DFT results

* WMo3P6Sb2 (Cm): HSE06 formation energy per atom -0.36 eV/atom
* BaEu2Cu6Al3 (C2/m): r2SCAN formation energy per atom -0.25 eV/atom
* Y3Sc2 (R-3m): WC (remark: doubtful: it includes the strain energy of another functional's geometry) formation energy per atom 0.08 eV/atom
* BaSi (Pnma): PBEsol formation energy per atom -0.49 eV/atom; vs experiment: BaSi (Cmcm): formation enthalpy -100.2 kJ/mol (powder, Knudsen effusion vapour pressures)
* YPt2Cu2 (I4/mmm): r2SCAN formation energy per atom -0.64 eV/atom
* Ti2GeN (R-3m): LDA (remark: doubtful: it includes the strain energy of another functional's geometry) formation energy per atom -1.43 eV/atom
* Y4Ir2Pd (R-3m): HSE06 (remark: doubtful: it includes the strain energy of another functional's geometry) formation energy per atom -0.94 eV/atom
* Mg2Zn4Se4STe (Cm): LDA (remark: doubtful: it includes the strain energy of another functional's geometry) formation energy per atom -0.76 eV/atom
* CrFePd6 (P4/mmm): MACE-MPA-0 (machine-learned potential) formation energy per atom -0.10 eV/atom
* Ag7Al3 (P-1): HSE06 (remark: doubtful: it includes the strain energy of another functional's geometry) formation energy per atom -0.05 eV/atom
* YSc2In3N6 (Cm): LDA (remark: doubtful: it includes the strain energy of another functional's geometry) formation energy per atom -1.06 eV/atom
* Cd3Zn2Te5 (I-4m2): PBEsol formation energy per atom -0.38 eV/atom
* Zr2V2MoIr (Cmcm): r2SCAN formation energy per atom -0.46 eV/atom
* SrCa3MgIn3 (R3m): r2SCAN formation energy per atom -0.46 eV/atom
* TiCu5Au4 (C2/m): MACE-MPA-0 (machine-learned potential) formation energy per atom -0.09 eV/atom
* Pt6Ni5Al (C2/m): HSE06 (remark: doubtful: it includes the strain energy of another functional's geometry) formation energy per atom -0.52 eV/atom
* Cd2OSe (I-42d): PBEsol formation energy per atom -0.75 eV/atom
* Cd4ZnSTe4 (Imm2): PET-MAD-S 1.6 (machine-learned potential) formation energy per atom -0.61 eV/atom
* Zr2TiPt4Si4 (Immm): SCAN+rVV10 formation energy per atom -1.13 eV/atom
* Al5AsP3Sb (Cm): MACE-MPA-0 (machine-learned potential) formation energy per atom -0.48 eV/atom
* Ti2CoNi3Al10 (Amm2): rMS-RPBEl (remark: doubtful: it includes the strain energy of another functional's geometry) formation energy per atom -0.54 eV/atom
* Nb2Se3 (P3m1), free-standing 2D crystal, 1L: r2SCAN+D3(BJ) formation energy per atom -0.88 eV/atom
* Hf4Te3SH4Br4 (R3m): r2SCAN+D3(BJ) formation energy per atom -1.21 eV/atom
* Ba2PdPH (P2_1/m): r2SCAN formation energy per atom -0.92 eV/atom